zinc-blende CdTe [F-43m], -1.5% biaxial strain in the (001) plane / DFT-PBEsol (remark: without LO-TO splitting) / highest zone-center phonon: 147 cm-1 [experimental value: unstrained CdTe (F-43m): highest zone-centre phonon 141 cm⁻¹ (Raman scattering)]
Cd₂HgTe₃ [I-4m2], (001) biaxial strain, ε = -2.4% / DFT-r2SCAN / lowest optical phonon at the zone centre (negative if imaginary): 22.01 cm⁻¹
NbCo₂Ni [Pmm2] / RPBE / density of states within about 0.2 eV of the Fermi level: 0.880 states/eV per atom / mean Fermi velocity: 2.812 10⁵ m/s / spin polarisation near the Fermi level: -37.75 % / largest spin moment on one atom: 1.457 μB
Al₂GaN₃ [I4/mmm] / WC / electron effective mass: 0.46 m_e
ordered In₀.₅Al₀.₅N [I-42d] / DFT-PBE / volume: 13.0 Å³/atom
La₂O₃ [P6/mmm], P321 starting geometry / GW (G0W0 from PBE) / computed band gap: 2.67 eV [experimental value: La2O3 (P-3m1): band gap 6.0 eV (approximate)]
Pt₂NiAg₂Cu₇ [Pmmm], (001) biaxial strain, ε = -1.2% / DFT-PBE (remark: doubtful) / density of states within about 0.4 eV of the Fermi level: 0.469 states/eV per atom
ZrSe₂ [Fm-3m] / GFN1-xTB (tight binding) / density of states within about 0.2 eV of the Fermi level: 1.062 states/eV per atom / mean Fermi velocity: 1.328 10⁵ m/s / energy relative to the P42/nmc structure: 25.57 meV/atom
LaLuSc₂O₆ [P-3m1], (0001) biaxial strain, ε = +1% / DFT-r2SCAN / hole mass (harmonic mean over directions): 2.078 m_e / energy relative to the unstrained cell: 1.975 meV/atom / mean in-plane stress, positive in tension: 2.403 GPa
HgZn₃S₃Se [P3m1] / DFT-HSE06 / computed band gap: 1.79 eV
ordered AlP₀.₂₅As₀.₇₅ [P-43m], uniaxially strained by +2% along [001] / GW (G0W0 from PBE) / computed smallest direct gap: 1.810 eV
InCuOTe [Pmm2], at 2 GPa / DFT-PBEsol / volume: 19.8 Å³/atom